Computed values

With r2SCAN, we obtain for rhenium oxytrichloride (ReOCl$_3$) (C2/m) a mean atomic volume of 23.1 A^3/atom.
Calculations on Mo$_3$Tl$_3$Se$_4$ (P6$_3$/m) (non-spin-polarized) with r2SCAN yield a mean atomic volume of 26.3 A^3/atom.
Calculations on Si$_2$H$_6$Cl (P1) with r2SCAN+D4 yield a mean atomic volume of 15.1 A^3/atom.
With r2SCAN+rVV10, we obtain for HoSeF (Pnma) a mean atomic volume of 20.7 A^3/atom.
With r2SCAN, we obtain for RbAuTe2 (P4/mbm) a mean atomic volume of 36.4 A^3/atom.
With r2SCAN, we obtain for TcSn$_2$O$_6$ (P4$_2$/mnm) a mean atomic volume of 11.8 A^3/atom.
With PBEsol, we obtain for Ni$_2$La$_2$BaO$_7$ (I4/mmm) a mean atomic volume of 12.4 A^3/atom.
With r2SCAN, we obtain for NiFeGe (P$\bar{6}$2m) a mean atomic volume of 12.6 A^3/atom.
With r2SCAN, we obtain for BaHfN2 (P4/nmm) a mean atomic volume of 17.9 A^3/atom.
Calculations on Ti3B5C (P-62m) with PBE yield a mean atomic volume of 8.4 A^3/atom.
Calculations on PdNa$_2$O$_3$ (C2/m) with r2SCAN+rVV10 yield a mean atomic volume of 10.9 A^3/atom.
Calculations on Na$_4$GeO$_3$ (Cc) with r2SCAN yield a mean atomic volume of 15.1 A^3/atom.
With r2SCAN, we obtain for RuNi$_2$Ca$_4$C$_5$ (C2/m) a mean atomic volume of 16.1 A^3/atom.
Calculations on CrCoI$_4$ (Pc) with r2SCAN+U+rVV10 yield a mean atomic volume of 32.2 A^3/atom.
Calculations on TlSeO$_3$F (P$\bar{1}$) with r2SCAN+rVV10 yield a mean atomic volume of 16.9 A^3/atom.
Calculations on Pd$_8$P (P$\bar{6}$2m) with PBEsol yield a mean atomic volume of 14.5 A^3/atom.
Calculations on cadmium metagermanate ilmenite with r2SCANh yield a mean atomic volume of 11.2 A^3/atom. Measurements on CdGeO3 (C2/c) find a volume of 12.98 Å³/atom (diffraction).
Calculations on Mn$_2$Cu$_2$GeS$_5$ (C2) with r2SCAN yield a mean atomic volume of 19.4 A^3/atom.
With PBE, we obtain for Y$_2$O$_5$Te (P2$_1$) a mean atomic volume of 15.0 A^3/atom.
Calculations on Sn$_2$InKS$_6$ (P1) with r2SCAN+rVV10 yield a mean atomic volume of 27.3 A^3/atom.
Calculations on MnRhIr (P4/mmm) with r2SCAN yield a mean atomic volume of 13.6 A^3/atom.
With r2SCAN, we obtain for YZrSn (Pnma) (no spin) a mean atomic volume of 26.3 A^3/atom.
With r2SCAN+U, we obtain for LiFeO2 (P63mc) a mean atomic volume of 9.2 A^3/atom.
Calculations on NiPa$_2$SbP (P6$_3$/mmc) with r2SCAN yield a mean atomic volume of 21.4 A^3/atom.
With r2SCAN+rVV10, we obtain for strontium nitride iodide (Sr$_2$NI) (R$\bar{3}$m) (non-spin-polarized) a mean atomic volume of 26.6 A^3/atom. As measured, Sr2NI (R-3m) has a volume of 26.69 Å³/atom (150 K, diffraction).
With PBE, we obtain for FeBa$_3$O$_5$ (I4/mcm) a mean atomic volume of 17.6 A^3/atom.
With r2SCAN, we obtain for CdNi3S4 (Pm-3n) a mean atomic volume of 16.0 A^3/atom.
With r2SCAN, we obtain for Cu$_3$Ti$_2$ (P4/nmm) a mean atomic volume of 13.5 A^3/atom. Experiment gives it a volume of 13.67 Å³/atom (diffraction).
With HSE06+D3, we obtain for NiCuK$_2$Cl$_6$ (P2$_1$/c) a mean atomic volume of 22.1 A^3/atom.
With PBE, we obtain for W$_2$Mg$_3$B$_{10}$ (C2/m) a mean atomic volume of 9.0 A^3/atom.
Calculations on Rh$_3$Ca$_2$O$_8$ (R$\bar{3}$m) with r2SCAN yield a mean atomic volume of 12.7 A^3/atom.
Calculations on BaIr4B4 (I4/m) (no spin) with r2SCAN yield a mean atomic volume of 13.5 A^3/atom.